| Crystal | Space group | Functional | Cell volume per atom [Å³ per atom] | experimental value |
|---|---|---|---|---|
| Ga₄LiYb | P6̄m2, no. 187 | r2SCAN | 18.4 | - |
| AlLiPd₂ | Fm3̄m, no. 225 | r2SCAN | 13.4 | - |
| LiPbSeBr | P4/nmm | optB86b-vdW | 26.2 | - |
| thiospinel CuS₄Ti₂ | Fd3̄m, no. 227 | r2SCAN | 17.8 | volume 17.89 Å³/atom (293 K, diffraction) |
| MoTeTi | P4/nmm, no. 129 | r2SCAN+D4 | 20.1 | - |
| Bi₂CdO₆Zr | R3, no. 146 | HSE06 | 15.1 | - |
| Pb₂SbTl | P4/nmm, no. 129 | r2SCAN | 30.9 | - |
| K₂MgO₆Se₂ | R3̄m, no. 166 | r2SCAN | 14.8 | - |
| BaCuSi | P63/mmc | r2SCAN+rVV10 | 24.8 | - |
| AgRbS | Cmcm, no. 63 | r2SCAN+rVV10 | 28.5 | - |
| H₂Hf₂Pd | I4/mmm, no. 139 | r2SCAN | 12.5 | - |
| As₄PdSi₃ | I4̄2m, no. 121 | r2SCAN | 21.3 | - |
| ZnSnS2 | Pbca | r2SCAN | 24.7 | - |
| AgCs | Fm3̄m, no. 225 | r2SCAN | 54.9 | - |
| tellurium tetrachloride (TeCl₄) | I4₁/amd, no. 141 | r2SCAN+rVV10 | 24.4 | TeCl4 (C2/c): volume 30.23 Å³/atom (diffraction) |
| HfZr2N3 | R-3m | r2SCAN | 11.9 | - |
| InRu₂Sc | Fm3̄m, no. 225 | r2SCAN | 16.4 | - |
| AlGaNa₂O₈Si₂ | P2₁, no. 4 | r2SCAN | 12.9 | - |
| CsLiTe | P6̄m2, no. 187 | HSE06 | 37.6 | - |
| Ga₃Re | P6₃/m, no. 176 | PBE | 19.7 | - |
| LiTmO2 | I41/amd | r2SCAN | 12.0 | - |
| SnSb2Te | R-3m | r2SCAN | 30.6 | - |
| LiCaCuZn3 | P-6m2 | r2SCAN | 16.7 | - |
| Bi₂Mg₂Sr | P3̄m1, no. 164 | r2SCAN | 32.1 | - |
| As₂Ca₃H₄Zn₂ | R3̄m, no. 166 | r2SCAN | 17.0 | - |
| BrF₄NaPb₂ | P4/mmm, no. 123 | r2SCAN | 18.8 | - |
| metaboric acid (HBO₂) | C2, no. 5 | r2SCAN | 7.2 | HBO2 (P21/c): volume 8.79 Å³/atom (183 K, diffraction) |
| Li2BiSe2Br | P-3m1 | r2SCAN | 23.4 | - |
| BaSn₃ | P6₃/mmc, no. 194 | r2SCAN+rVV10 | 31.5 | volume 30.93 Å³/atom (120 K, diffraction) |
| RuPd3Al4 | Im-3m | r2SCAN | 13.9 | - |
| BiIO₆Th | Pca2₁, no. 29 | r2SCAN+D4 | 14.7 | - |
| Br₃Li₅O | Immm, no. 71 | PBE0 | 16.5 | - |